According to PBEsol+DMFT, orthorhombic Fe2BiSbO8 [Immm, orthorhombic] (remark: not the ground state) has a largest persistent d-electron local moment in the paramagnet of 4.695 μ_B and a largest unscreened (instantaneous) d-shell local moment of 4.725 μ_B.
At the vdW-DF-C09 level, a slab cut parallel to the (100) plane of NiAu2In (t_film ≈ 8 Å, surface ∥ parent {110}_tet) shows a calculated band-gap energy of 0.00 eV.
According to PBEsol, monoclinic IrN2(010) [P2_1/c, monoclinic] (film thickness 7.3 Å) has a work function Φ of 5.09 eV.
At the PBEsol level, P substituting for O (6-fold site) in Ba4CeMn3O12 [R-3m] (1 in 36) (remark: not the ground state) shows a calculated largest gap near EF of 0.714 eV and a calculated electronic gap between occupied and empty levels of 0.714 eV.
According to HSE06, K substituting for La in T′-La2CuO4 [I4/mmm] (1 in 10) has an electronic DOS in a window of about ±0.4 eV centered on the Fermi energy of 0.440 states/eV per atom.
According to r2SCAN+rVV10, an Al-on-Sb substitution in rhombohedral SnSb2Te4 [R-3m, rhombohedral] (substitution level 1/8) has a unit-cell edge length a of 4.304 Å, a c-axis length of 42.01 Å, a doped-site bond distance d_avg, averaged over the 6 nearest neighbours of 2.882 Å and a relative variation of the volume per atom of -1.510 %.
Experiment gives YVO4 (I41/amd) a volume of 13.28 Å³/atom (diffraction). According to PET-OMat-S (machine-learned potential), scheelite-type YVO4 has a volume of 12.2 Å³ per atom.
Experimentally, undoped HfO2 (amorphous) has a band gap of 5.7 eV (electron energy loss spectroscopy). At the DD-r2SCANH level, a Sc-on-Hf substitution in polar orthorhombic HfO2 [Pca2_1, orthorhombic] (substitution level 1/8) shows a calculated largest gap near EF of 4.705 eV, a calculated electronic gap between occupied and empty levels of 1.820 eV, a net spin magnetic moment per cell of 1 μ_B and a maximum local spin moment of 0.736 μ_B.
At the LDA level, tetragonal InAl8(001) [I4/mmm, tetragonal] (film thickness 8.0 Å) (remark: doubtful) shows an electronic DOS in a window of about ±0.2 eV centered on the Fermi energy of 0.504 states/eV per atom.
At the PBEsol level, hexagonal MgScNi [P-62m, hexagonal] shows a calculated band-gap energy of 0.00 eV.
In the lab, bulk ZnSe (zincblende, F-43m) shows a band gap of 2.67 eV. At the HSE06 level, tetragonal ZnSe(100) [P4_2/mnm, tetragonal] (film thickness 10.3 Å) shows a calculated smallest valence-to-conduction band gap at the same k-point of 2.912 eV.
At the r²SCAN level, rhombohedral Mg5Bi(10-10) [R32, rhombohedral] (film thickness 4.8 Å) shows a specific surface energy of 0.59 J m⁻².
At the r²SCAN level, orthorhombic Ni3Cu2Ga [Cmmm, orthorhombic] shows a unit-cell edge length a of 3.674 Å, a unit-cell edge length b of 10.90 Å and a c-axis length of 3.346 Å.
At the RS-DDH level, Y substituting for Sc (site 4 of 4) in Sc4GaAl3N8 [Cm] (1 in 8) shows a calculated largest gap near EF of 4.054 eV and a calculated electronic gap between occupied and empty levels of 4.054 eV.
At the SevenNet-l3i5 (machine-learned potential) level, Sr4CaCdP2Bi2 [P4/mmm] shows a bulk modulus of 43 GPa.
At the r²SCAN level, a (001) film of La5RuTe4 (about 10 Å thick (on the ordered crystal's own axes)) shows an electronic DOS in a window of about ±0.2 eV centered on the Fermi energy of 0.674 states/eV per atom.
According to PBEsol, tetragonal Fe5Co3PtNi(110) [P4mm, tetragonal] (film thickness 5.8 Å) has a work function Φ of 5.00 eV.
According to r²SCAN, a Ni-on-Au substitution (4-fold site) in tetragonal InAu7Ge2 [I4/mmm, tetragonal] (Ni doping level: 14.3%) has an electronic DOS in a window of about ±0.4 eV centered on the Fermi energy of 0.394 states/eV per atom.
According to r²SCAN, a neutral Se monovacancy in tetragonal Y2TeSe [P4mm, tetragonal] (32-site supercell) has an electronic DOS in a window of about ±0.4 eV centered on the Fermi energy of 0.482 states/eV per atom.
According to BEEF-vdW, hexagonal Hf5In(10-10) [P-62m, hexagonal] (film thickness 14.1 Å) has a work function Φ of 3.52 eV.
At the PBEsol level, a neutral Co-on-Ni antisite defect (site 1 of 2) in tetragonal CoNi2CuAl4 [P4mm, tetragonal] (32-site supercell) shows an electronic DOS in a window of about ±0.4 eV centered on the Fermi energy of 0.397 states/eV per atom, a spin polarisation of the electronic states near the Fermi level of 4.88 %, a net spin magnetic moment per cell of 1.637 μ_B and a maximum local spin moment of 0.430 μ_B.
According to r²SCAN, monoclinic NbAsTe [C2/m, monoclinic] has a unit-cell edge length a of 6.493 Å, a unit-cell edge length b of 13.03 Å and a c-axis length of 3.676 Å.
According to PBEsol, a Na-on-Sr substitution in rhombohedral Sr2RuRhO6 [R-3, rhombohedral] (substitution level 1/6) has a unit-cell edge length a of 5.550 Å, a c-axis length of 13.20 Å, a doped-site bond distance d_avg, averaged over the 9 nearest neighbours of 2.643 Å and a relative variation of the volume per atom of -1.568 %.
According to r2SCAN+SOC, a neutral Rh monovacancy (next to 4 Pt, 4 Rh and 4 V) in orthorhombic VRh2Pt [Ama2, orthorhombic] (supercell size: 32 atoms, reference: pure elements) (remark: doubtful: it includes the strain energy of another functional's geometry) has a defect formation energy of 1.99 eV.
At the BEEF-vdW level, a vanadium-on-Ge substitution in chalcopyrite CdGeP2 [I-42d, tetragonal] (substitution level 1/8) (remark: doubtful: it includes the strain energy of another functional's geometry) shows a substitutional energy of 0.12 eV.
According to RS-DDH, cubic Cs2LiTlCl6 [Fm-3m, cubic] (remark: doubtful) has a calculated largest gap near EF of 3.870 eV.
At the r2SCAN+rVV10 level, monoclinic Rb2HOBr [P2_1/m, monoclinic] shows a volume of 25.5 Å³ per atom.
At the PBEsol level, Sb substituting for Sn (site 1 of 2) in CsRbMgSn [Amm2] (1 in 8) (remark: doubtful) shows a net spin magnetic moment per cell of 0.259 μ_B and a maximum local spin moment of 0.015 μ_B.
According to HSE06, monoclinic ScNiAl4(110) [P2_1/m, monoclinic] (film thickness 7.6 Å) has a calculated band-gap energy of 0.00 eV.
At the vdW-DF3-opt2 level, a Ga-on-Ge substitution (site 1 of 3) in monoclinic Ge3Si2 [C2/c, monoclinic] (substitution level 1/18) (remark: doubtful: it includes the strain energy of another functional's geometry) shows a substitutional energy of 0.36 eV.
According to r2SCAN+D3(BJ)-ATM, a Ga-on-Zn substitution in monoclinic La2ZnPtO6 [C2/m, monoclinic] (substitution level 1/4) has a substitutional energy of 0.09 eV.
According to TASK, tetragonal AgAl(100) [P4/nmm, tetragonal] (film thickness 4.3 Å) has a work function Φ of 3.97 eV.